Calculated properties

Ta2O5 (C2/m) was studied in r2SCAN (remark: doubtful: it relaxed to a cell whose proportions differ from the given one's by over 8%), where its hole eff. mass (directional harmonic avg.) equals 1.270 mₑ. intermetallic Pt$_{4}$CuZn$_{3}$ (I4/mmm) (-3% biaxial strain in the (110) plane) was studied in r2SCAN, where its V/N equals 13.6 Å3/atom. Within LDA, cubic perovskite LaAlO$_{3}$ (+2% biaxial strain in the (001) plane) is found to have a V/N of 10.8 Å3/atom. Measurements on unstrained LaAlO3 (Pm-3m) find a volume of 11.11 Å³/atom (diffraction). Within PBEsol, Ti2ZrGeO8 (I-42m) is found to have a V/N of 10.0 Å3/atom. CoPt3 (P4/mmm) was studied in PET-OMat-S (machine-learned potential), where its E$_{f}$ equals -0.08 eV atom⁻¹. intermetallic CaYCo (Cmcm) (spins ferromagnetic) was studied in r2SCAN, where its E$_{f}$ equals -0.06 eV atom⁻¹. Within r²SCAN+D3(BJ), YBrClI (P-1) (+1% uniaxial strain along [010]) is found to have a V/N of 30.5 Å3/atom. Ag$_{2}$HgSiSeTe$_{3}$ (P1) was studied in MACE-MPA-0 (machine-learned potential), where its E$_{f}$ equals -0.10 eV atom⁻¹. Within rev-vdW-DF2, SnPb$_{7}$Se$_{4}$Te$_{4}$ (Pm) (-1.6% biaxial strain in the (010) plane) is found to have a V/N of 31.0 Å3/atom. Within SevenNet-l3i5 (machine-learned potential), Mn2YB6 (Immm, no. 71) is found to have a V/N of 9.2 Å3/atom. Within HSE06, cobalt niobium germanide (Co$_{2}$NbGe$_{2}$) (P4/mbm) (remark: doubtful) is found to have a mean density of states in a window of roughly ±0.2 eV centred on E$_{F}$ of 0.391 states/eV per atom. Within PBEsol, intermetallic V$_{3}$Cr$_{3}$RhGa (R3) (on the lattice of V3Mo3RhGa) is found to have a mean density of states in a window of roughly ±0.2 eV centred on E$_{F}$ of 1.187 states/eV per atom, a spin polarisation of the electronic states near the Fermi level of 1.19 % and a maximum local spin moment of 1.134 μ_B. Within HSEsol, beryllium zinc telluride (BeZnTe$_{2}$) (Pm) (Pm order with 50% unlike pairs) is found to have a calculated E$_{gap}$ of 2.52 eV. cesium indium zinc fluoride (CsInZnF$_{6}$) (P312) was studied in PBEsol+U (remark: doubtful), where its hole eff. mass (directional harmonic avg.) equals 3.200 mₑ. Within PBEsol, lanthanum ruthenium vanadium silicide (LaRuVSi$_{2}$) (I$\bar{4}$m2) is found to have a single-crystal elastic constant C13 of 102.2 GPa, a single-crystal elastic constant C33 of 193.2 GPa, a single-crystal elastic constant C44 of 40.41 GPa, a maximum local spin moment of 0.639 μ_B, a VRH Poisson's ratio of 0.360 and a longitudinal sound velocity v$_{l}$ (polycrystalline) of 5.319 km s⁻¹. indium gallium aluminum nitride (In$_{5}$GaAlN$_{7}$) (R3m) was studied in r2SCAN, where its calculated density equals 7.882 g/cm3, its mean nearest-neighbour (NN) spacing equals 2.239 Å, its a-axis lattice constant equals 3.191 Å, its c lattice constant equals 55.10 Å and its avg. NN distance at the N site (6 neighbors) equals 2.264 Å. Within HSE06, intermetallic Ni$_{2}$GaSnAl (Cm) is found to have a calculated E$_{gap}$ of 0.00 eV. Within SCAN, intermetallic Nb$_{6}$CoRh (Pm$\bar{3}$) is found to have a calculated E$_{gap}$ of 0.00 eV. ordered Sn$_{0.3}$Ge$_{0.7}$ (I$\bar{4}$m2) was studied in r2SCAN, where its mean density of states in a window of roughly ±0.2 eV centred on E$_{F}$ equals 0.064 states/eV per atom. intermetallic Mg$_{2}$PtPd$_{3}$ (Cmmm) (+2.25% biaxial strain in the (001) plane) was studied in r2SCAN, where its longest Pd–X distance (X = first-shell neighbor) equals 2.953 Å and its perpendicular strain ε$_{⊥}$ along the (001) normal equals -3.492 %. zirconium vanadium antimonide (Zr$_{2}$VSb) (P4/mmm) was studied in PET-OMat-S (machine-learned potential) (remark: without LO-TO splitting), where its highest-frequency Γ mode without LO–TO splitting equals 209 cm-1. Within r2SCAN, Ag$_{2}$NiGeSe$_{4}$ (I$\bar{4}$) (spins alternating (110) planes) (remark: doubtful: it includes the strain energy of another functional's geometry) is found to have a relative energy E$_{rel}$ (FM-initialized state taken as zero) of 2.01 meV per Ni atom. niobium nickel germanide (NbNiGe) (Pnma) was studied in TM, where its mean density of states in a window of roughly ±0.4 eV centred on E$_{F}$ equals 0.619 states/eV per atom. Within OFR2, bcc Fe (Im-3m) (+3% biaxial strain in the (110) plane) is found to have a mean density of states in a window of roughly ±0.2 eV centred on E$_{F}$ of 0.901 states/eV per atom, an average Fermi velocity of 4.014 10⁵ m/s, a spin polarisation of the electronic states near the Fermi level of 36.93 %, a maximum local spin moment of 2.249 μ_B, a strain energy of 18.48 meV atom⁻¹ and a mean in-plane normal stress in the tension-positive convention of 8.484 GPa. As measured, unstrained Fe (bcc, Im-3m) has an ordered moment of 2.2 μB (for Fe, 0 K, neutron diffraction). intermetallic MoPd$_{7}$Pt (Imm2) was studied in EAM (force field), where its frequency of the lowest Γ-point optical mode (negative values denote imaginary frequencies) equals 95.82 cm-1. intermetallic Pd$_{2}$Co$_{3}$In$_{3}$ (P$\bar{6}$2m) was studied in rev-vdW-DF2, where its magnetic moment per atom equals 0.51 μB per atom. Within BEEF-vdW, N (C2/c) (at 4 GPa) (remark: doubtful) is found to have a hole eff. mass (directional harmonic avg.) of 3.805 mₑ. Within PBEsol, rubidium magnesium manganese fluoride (Rb$_{2}$MgMnF$_{6}$) (Fm$\bar{3}$m) (spins ferromagnetic) is found to have a V/N of 14.1 Å3/atom. Within PET-MAD-S 1.6 (machine-learned potential), InAl5N6 (P3m1) (-2% biaxial strain in the (0001) plane) is found to have a strain energy of 11.30 meV atom⁻¹ and a mean in-plane normal stress in the tension-positive convention of -8.448 GPa. Within r²SCAN+D3(BJ), Cs2GeCl5Br (I4mm) is found to have an effective mass of electrons of 0.62 mₑ. La3Au2 (I4/mmm) was studied in WC (remark: doubtful: it includes the strain energy of another functional's geometry), where its E$_{f}$ equals -0.56 eV atom⁻¹. Within G0W0+BSE, MgCN$_{2}$ (R$\bar{3}$m) (-1% uniaxial strain along [0001]) is found to have a binding energy of the lowest zero-momentum exciton of 1.303 eV and a n at 589 nm including e–h interaction of 1.901.